Calculated properties

Compound  Symmetry  Case  Method  Remark  Mean atomic volume [Å³ per atom]  expt.
cesium mercury zinc arsenide (CsHgZn3As3)  Pmm2, orthorhombic  -  PET-OMAD-S (machine-learned potential)  -  23.7  -
titanium vanadium tantalum carbide (TiV2TaC4)  Pmm2, orthorhombic  -  hybrid DFT (HSE06)  -  9.6  -
intermetallic Ir6Zn3ZrAl2  Immm, orthorhombic  -0.75% (100) biaxial strain  DFT-PBEsol  -  13.9  -
Nb3Ge  Pm-3m  -  DFT (r2SCAN)  -  17.1  Nb3Ge (Pm-3n): volume 17.25 Å³/atom (diffraction)
LiPS  P2_1/m, monoclinic  -  SevenNet-0 (machine-learned potential)  doubtful: it relaxed to a cell whose proportions differ from the given one's by over 8%  18.9  -
intermetallic MgZr6Al  P4/mmm, tetragonal  -  BEEF-vdW  -  21.8  -
SnPtS2Te2  P3m1, trigonal  +2% (0001) biaxial strain  HSE06+D3(BJ)  -  23.5  -
zinc indium tin nitride (ZnIn2SnN4)  I-4, tetragonal  -  hybrid DFT (HSE06)  -  14.4  -
Pt2CuAl  P4/mmm  -  AM05  -  13.5  -
Mo2RhCo  Pmmm  -  DFT-PBEsol  -  13.4  -
Ag2In2SeS3  C2, monoclinic  +1% (001) biaxial strain  DFT (r2SCAN)  -  25.6  -
cesium lithium aluminum chloride (Cs2LiAlCl6)  Fm-3m, cubic  +1.5% (111) biaxial strain  DFT-PBEsol  -  25.4  -
intermetallic Ba2EuCaMg2  I4/mmm, tetragonal  -  DFT (r2SCAN)  not the ground state  42.9  -
tantalum niobium silicide (Ta2NbSi)  Ama2, orthorhombic  -  DFT-PBEsol  -  16.3  -
intermetallic MnPt8  I4/mmm, tetragonal  -  MACE-MPA-0 (machine-learned potential)  -  15.4  -
cesium cadmium tin telluride (Cs2Cd2SnTe4)  C2/m, monoclinic  ε_[100] = -2%, uniaxial  DFT (r2SCAN)  -  38.5  -